Formula & Space group & System & Functional & Remark & Result & measured \\
\hline
Br1 Cl2 In1 & C2/m & +3% [010]/[001] shear strain & HSE06+D3 & without LO-TO splitting & top optical phonon 280 cm⁻¹ & - \\
ditantalum pentoxide & Pmmn & (001) biaxial strain, ε = -2% & DFT (r2SCAN) & - & lattice constant a 3.760 Å; lattice constant b 12.74 Å; lattice constant c 3.930 Å; density 7.793 g/cm³; mean distance to the nearest neighbour 1.865 Å; shortest distance from O to its first shell of neighbours 1.817 Å & unstrained Ta2O5 (orthorhombic): density = 8.02 g/cm³ (theoretical density) \\
Ca2ThTe4 & Cmmm & - & SevenNet-0 (machine-learned potential) & - & shear modulus (Hill average) 14.24 GPa; Young's modulus (Hill average) 35.99 GPa; Poisson's ratio (Hill average) 0.264; longitudinal speed of sound in a polycrystal 2.915 km/s; transverse speed of sound in a polycrystal 1.651 km/s; elastic Debye temperature 163.5 K & - \\
Ba1 F3 Fr1 & Pm-3m & - & DFT-PBEsol & - & volume 25.5 Å³ per atom & - \\
As2 Sb1 Sn1 & Cm & - & PBEsol+SOC & doubtful: it includes the strain energy of another functional's geometry & energy of formation -0.03 eV per atom & - \\
Mg2 O4 Pt1 & Pbam & - & DFT-PBEsol & - & volume 10.2 Å³ per atom & - \\
Pt2 Ta1 & Cmcm & uniaxial strain ε = +1.5% along [100] & OFR2 & - & volume 16.0 Å³ per atom & unstrained Pt2 Ta1 (Cmcm): volume = 15.90 Å³/atom (diffraction) \\
D022 VNi$_{3}$ & I4/mmm & - & DFT (r2SCAN) & - & volume 10.9 Å³ per atom & volume = 11.31 Å³/atom (diffraction) \\
Ru1 Se1 Zr1 & F-43m & at the lattice parameters of ZrRuTe & AM05 & - & density of states within about 0.2 eV of the Fermi level 0.264 states/eV per atom; mean Fermi velocity 2.511 10⁵ m/s & - \\
Au1 Ga1 Hf1 & F-43m & - & DFT-PBEsol & - & bulk modulus 137 GPa & - \\
Au1 Ca1 Ga1 Sr1 & R3m & at the lattice parameters of SrCaRhGa & HISS+SOC & - & density of states within about 0.2 eV of the Fermi level 0.602 states/eV per atom; mean Fermi velocity 4.986 10⁵ m/s & - \\
As2 Na1 O7 Y1 & C2 & - & DFT-PBEsol & - & mean electron mass 0.51 electron masses & - \\